First-principles data

Calculations on ordered Ba0.2Ca0.8O in No. 166 with hybrid DFT (HSE06) yield a theoretical minimum direct band gap of 4.06 eV and a theoretical band gap with SOC of 3.74 eV.
Calculations on Ca2OSe in Pmmm with hybrid DFT (HSE06) yield a theoretical minimum direct band gap of 2.68 eV and a theoretical band gap with SOC of 2.64 eV.
With hybrid DFT (HSE06), we obtain for tetrarooseveltite (BiAsO4) a theoretical minimum direct band gap of 4.59 eV, a theoretical band gap with SOC of 3.86 eV, a calculated density of 7.63 g cm⁻³ and an energy above the lowest-energy combination of other phases of 17 meV per atom. As measured, BiAsO4 (I41/a) has a density of 7.64 g/cm³ (tetrarooseveltite, scheelite type, from X-ray cell).
With hybrid DFT (HSE06), we obtain for H2Si2C2O in No. 164 a theoretical minimum direct band gap of 5.57 eV.
With hybrid DFT (HSE06), we obtain for Lu2Mg3O6 in No. 15 a theoretical minimum direct band gap of 5.83 eV.
With hybrid DFT (HSE06), we obtain for Pb3Al4O9 in Cmm2 a theoretical minimum direct band gap of 3.80 eV, a theoretical band gap with SOC of 3.34 eV, a calculated density of 6.32 g cm⁻³ and an energy above the lowest-energy combination of other phases of 79 meV per atom.
Calculations on HgCdBe3Se5 in C2221 with r2SCAN+rVV10 yield a theoretical minimum direct band gap of 2.01 eV.
Calculations on B8 MgTe with DFT (r2SCAN) yield a theoretical minimum direct band gap of 2.73 eV. When MgTe (F-43m) is measured, the band gap is 3.67 eV (2 K).